First-principles data

DFT-PBEsol predicts that Al3PAs2 (space group P3m1) (+1.5% biaxial (0001) strain at constant perpendicular cell length) has an average nearest-neighbor distance of 2.435 angstrom, a min. P–1NN distance of 2.384 angstrom and a first-shell P bond distance (max.) of 2.436 angstrom.
DFT-r2SCAN predicts that Mg2Zn4S3Se3 (space group P3m1) has a lattice constant a of 3.959 angstrom, a c-axis lattice parameter of 19.59 angstrom, a density of 4.016 g/cc and an average nearest-neighbor distance of 2.405 angstrom.
GFN1-xTB (tight binding) predicts that BN (space group P-6m2) (pressure: 0.5 GPa) (remark: without LO-TO splitting) has a highest-frequency Γ mode without LO–TO splitting of 1258 cm⁻¹. When BN (hexagonal, AA' stacking, P63/mmc) at ambient pressure is measured, the highest zone-centre phonon is 1366 cm⁻¹ (Raman spectroscopy).
DFT-r2SCAN gives zinc blende SnGe a Voigt–Reuss–Hill shear modulus of 36.19 GPa, a VRH Young's modulus of 89.20 GPa, a total-energy difference E − E_P-3m1 of -115.9 meV/atom, a VRH Poisson's ratio of 0.233, a Vickers hardness predicted by an empirical model of 5.464 GPa and an aggregate compressional wave velocity V_P of 4.338 km/s.